First-principles data

LDA predicts that ZnMn in #221 has a volume of 12 Å³/atom. Experiment gives ZnMn (Pm-3m) a volume of 14.47 Å³/atom (diffraction).
HSE06@PBE gives Pt2TlS3 in P-3m1 (-0.75% biaxial strain in the (0001) plane) a computed smallest direct gap of 1.750 eV.
PET-MAD-S 1.6 (machine-learned potential) gives 18H-SiC in P3m1 (+2% biaxial strain in the (11-20) plane, other dimensions held) an energy relative to the unstrained cell of 13.36 meV/atom and a mean in-plane stress, positive in tension of 9.984 GPa.
RPBE gives Ag3W4 in #42 (-4.5% axial strain in the [001] direction) a density of states within about 0.2 eV of the Fermi level of 0.603 states/eV per atom.